DFT results

When Fe₂KRb₂F₇ (I4/mmm) is calculated with PBE+U, the volume is 17 Å³ per atom. When AlCrTaC (P-3m1) (10 GPa) is calculated with MACE-MPA-0 (machine-learned potential), the volume is 12 Å³ per atom. We ran GGA-PBEsol on ordered In₀.₅Al₀.₅N (P3m1) (ε_[0001] = +1.5%, uniaxial) and found that its volume is 13 Å³ per atom. When moissanite-6H (silicon carbide) (relaxed from P63mc polymorph 2) is calculated with r²SCAN, the volume is 10 Å³ per atom. Experimentally, SiC (P63mc) has a volume of 10.36 Å³/atom (6-layer polytype, diffraction).